DFT results

| formula | symmetry | system | measured | functional | remark | result |
|---|---|---|---|---|---|---|
| trigonal intermetallic Sc3Pt2 (10-10) | P-3m1, trigonal | 11.8 Å film | - | LDA | doubtful: it includes the strain energy of another functional's geometry | surface formation energy 1.95 J m-2 |
| Tl2RuCl2Br4 | C2/m | (001) surface, 17.5 Å film | - | PBEsol | - | mean density of states in a window of roughly ±0.2 eV centred on EF 0.559 states/eV per atom; degree of spin polarisation around EF -94.37 %; largest local spin magnetic moment μ_spin 1.210 Bohr magnetons |
| Nb3Ni | Pm-3n | neutral Nb-on-Ni antisite, 32-atom cell, Ni-rich | - | PBEsol | - | energy of formation 0.85 eV |
| tetragonal intermetallic Pd2AuZn3 | P4/mmm, tetragonal | - | - | PET-OMat-S (machine-learned potential) | - | single-crystal elastic constant C44 51.68 GPa; Poisson's ratio from the Hill-averaged bulk and shear moduli 0.381 |
| orthorhombic intermetallic Au2Al | Fmmm, orthorhombic | - | - | r²SCAN | - | atomic volume 16.5 Å3/atom |
| LaScAl2 | P4/mmm | (110) surface, 12.5 Å film | - | PBEsol | - | surface formation energy 1.18 J m-2 |
| orthorhombic AgGaO2 (silver gallium oxide) | Pna21, orthorhombic | Pb_Ga center, 1 in 8 | undoped AgGaO2 (Pna21): band gap = 2.2 eV (powder) | LDA | - | calculated width of the largest electronic gap close to EF 0.877 eV; calculated HOMO-LUMO gap 0.000 eV |
| rhombohedral Ti3NbC2N2 | R3m, rhombohedral | Si_C center (next to 6 Ti), 1 in 8 | - | HSE06 | - | substitutional energy 4.08 eV |
| monoclinic Sr2Ru3O8 (strontium ruthenium oxide) | C2/m, monoclinic | neutral V_Ru center (site 1 of 2), 26-atom cell, from the pure elements | - | r²SCAN+rVV10 | doubtful: it includes the strain energy of another functional's geometry | energy of formation 3.39 eV |
| orthorhombic intermetallic LaZn4 | Cmcm, orthorhombic | - | volume = 20.01 Å³/atom (296 K, diffraction) | r²SCAN | - | atomic volume 19.3 Å3/atom |
| rhombohedral intermetallic Lu3Pd4 | R-3, rhombohedral | Cu_Pd center (site 2 of 3), 1 in 16 | - | BEEF-vdW | - | mean density of states in a window of roughly ±0.4 eV centred on EF 0.513 states/eV per atom |
| Sc6TaO12 | R-3 | (10-11) surface, 11.8 Å film | - | r²SCAN | - | work function Φ 6.85 eV |
| tetragonal intermetallic TiAu2Ga | P4/mmm, tetragonal | - | - | HSE06 | - | net magnetization 0.26 Bohr magnetons per atom |
| tetragonal intermetallic HfCu4Zn4 (110) | I4/mmm, tetragonal | 11.9 Å film | - | HSE12 | - | calculated E_gap 0.00 eV |
| orthorhombic PbCaZnS3 (lead calcium zinc sulfide) | Cmcm, orthorhombic | - | - | SevenNet-0 (machine-learned potential) | - | ΔHf -1.08 eV/atom |
| trigonal AgAlS2 (silver aluminum sulfide) | P3m1, trigonal | - | AgAlS2 (I-42d): band gap = 3.13 eV (single crystal, room-temperature gap) | HSE06 | - | calculated width of the largest electronic gap close to EF 2.841 eV; calculated HOMO-LUMO gap 2.841 eV |
| hexagonal BaCuAs (barium copper arsenide) | P63/mmc, hexagonal | neutral V_Cu center, 24-atom cell | - | HSE06 | - | mean density of states in a window of roughly ±0.4 eV centred on EF 0.181 states/eV per atom |
| hexagonal TiPdGe (titanium palladium germanide) | P-62m, hexagonal | Hf_Ti center, 11.1% Hf | - | optB88-vdW | - | mean density of states in a window of roughly ±0.4 eV centred on EF 0.619 states/eV per atom |
| rhombohedral AgBr3 (silver bromide) | R-3m, rhombohedral | - | - | HSE06 | - | calculated smallest direct gap 1.246 eV |
| hexagonal Ti4SnBiN2 (titanium tin bismuth nitride) | P-6m2, hexagonal | (11-20) face, 6.4 Å film | - | r²SCAN | - | mean density of states in a window of roughly ±0.2 eV centred on EF 0.603 states/eV per atom |
| hexagonal K2AgAuTe2 (potassium silver gold telluride) | P-6m2, hexagonal | - | - | r²SCAN | - | ΔHf -0.77 eV/atom |
| tetragonal Fr2PtH2 (francium platinum hydride) | I4/mmm, tetragonal | - | - | PBEsol | - | calculated E_gap 1.23 eV |
| orthorhombic K2BC3N3 | Fdd2, orthorhombic | As_N center (4-fold site), 1 in 12 | - | DD-r²SCANH | - | calculated width of the largest electronic gap close to EF 3.851 eV; calculated HOMO-LUMO gap 3.851 eV |
| tetragonal intermetallic NiCu3 (110) | P4/mmm, tetragonal | 5.3 Å film | - | mBEEF | - | mean density of states in a window of roughly ±0.2 eV centred on EF 0.649 states/eV per atom |
| hexagonal intermetallic RhCo3 | P63/mmc, hexagonal | neutral Rh_Co center, 24-atom cell, Co-rich | - | HSE06 | doubtful: it includes the strain energy of another functional's geometry | energy of formation 0.21 eV |
| orthorhombic V12AuSi3 (vanadium gold silicide) | Pmmm, orthorhombic | Mn_V center (site 4 of 5), 1 in 24 | - | MACE-MPA-0 (machine-learned potential) | - | substitutional energy 0.11 eV |
| tetragonal intermetallic V2Ir3Zn | P4/mmm, tetragonal | neutral Zn_V center, 24-atom cell | - | optB88-vdW | - | mean density of states in a window of roughly ±0.4 eV centred on EF 0.743 states/eV per atom |
| orthorhombic ZnVO3 (zinc vanadium oxide) | Cmcm, orthorhombic | N_O center (4-fold site), 1 in 18 | - | HSE06 | doubtful: it includes the strain energy of another functional's geometry | substitutional energy 4.15 eV |
| Sc2BiSbSe6 | Cm | - | - | SevenNet-0+D3(BJ) (machine-learned potential) | - | atomic volume 25.3 Å3/atom |
| D022 VPd3 | I4/mmm, tetragonal | Fe_Pd center (site 2 of 2), 1 in 24 | - | OFR2 | doubtful: it includes the strain energy of another functional's geometry | substitutional energy 0.53 eV |
| tetragonal intermetallic HfZr12Al3 | P4/mmm, tetragonal | neutral V_Zr center (site 2 of 5), 32-atom cell, from the pure elements | - | PBEsol | - | energy of formation 2.08 eV |
| tetragonal Nb2MoGe2 (niobium molybdenum germanide) | P4/mbm, tetragonal | - | - | PET-OMat-S (machine-learned potential) | - | polycrystalline shear modulus in the Voigt-Reuss-Hill approximation 88.05 GPa; modulus of elasticity (Hill average) 227.2 GPa; single-crystal elastic constant C11 289.5 GPa; single-crystal elastic constant C12 140.0 GPa; single-crystal elastic constant C13 132.3 GPa; single-crystal elastic constant C33 244.4 GPa |